DFT results

Ba2CuScO4 [P4/mmm] was studied in HSE06, where its computed VBM–CBM gap equals 3.45 eV.
Within r²SCAN, monoclinic indium vanadate [C2/m] is found to have an ε_elec from r2SCAN of 3.85.
IrGe [Pnma] was studied in PBEsol, where its net magnetic moment μ equals 0.00 Bohr magnetons per atom.
Within HSE06, α-cadmium chromate is found to have a computed VBM–CBM gap of 3.54 eV.
Within r²SCAN, the V8MoCr2 (10-1) surface [C2/m] is found to have a work function Φ of 4.21 eV.
SrAg2Se2 [P-3m1] was studied in r²SCAN, where its shear modulus of elasticity equals 18 GPa and its Young's modulus of elasticity equals 49 GPa.
Within r²SCAN, CoScTe [F-43m] is found to have a relative energy of the ZrBeSi-type structure of 279 meV atom⁻¹.
CoMnN2 [R3m] was studied in r²SCAN, where its shear modulus of elasticity equals 60 GPa and its Young's modulus of elasticity equals 159 GPa.
ZnBe2Te3 [Cc] was studied in r2SCAN+rVV10, where its ΔEf equals -0.48 eV per atom.
Within HSE06, In3AlP4 [P-43m] is found to have a computed VBM–CBM gap of 2.02 eV. Measurements on In3AlP4 (alloy, P63mc) find a band gap of 2.05 eV (nanostructure, 300 K, cathodoluminescence).
Sc2Mo [P4/nmm] was studied in r²SCAN (remark: the magnetic order is undecided), where its net magnetic moment μ equals 0.21 Bohr magnetons per atom.
Within r²SCAN, the Ag2Au3 (100) surface [P4/m] is found to have a surface energy per unit area of 1.10 J m-2.
Zr4CuGe [P4/mcc] was studied in r²SCAN, where its ΔEf equals -0.43 eV per atom.
Zr2NiAl3 [R-3m] was studied in r²SCAN, where its largest atom-resolved magnetic moment equals 0.43 μB, its spontaneous magnetization equals 0.00 T, its unsigned degree of spin polarisation at EF equals 0.00 % and its lowest energy among non-FM spin configurations, referenced to FM equals -10 meV per magnetic atom.
Within HSE06, AlSI [Pca21] is found to have a computed VBM–CBM gap of 4.04 eV.
Within r²SCAN, LiAu3In [Cm] is found to have a shear modulus of elasticity of 28 GPa and a Young's modulus of elasticity of 77 GPa.